We ran rVV10 on BiSbSe2Te (space group P21/m) and found that its B0 is 35 GPa. Measurements on BiSbSe2Te (alloy, R-3m) find a bulk modulus of 46.5 GPa (high-pressure X-ray diffraction).